Computed values

We ran LDA on L10 NiFe in No. 123 (+1% strain applied along the [100] axis) and found that its magnetic moment is 1.63 Bohr magnetons per atom. Measurements on unstrained Fe0.5Ni0.5 (alloy, Fm-3m) find a saturation moment per atom of 1.69 μB (experimental value quoted from Swartzendruber et al.).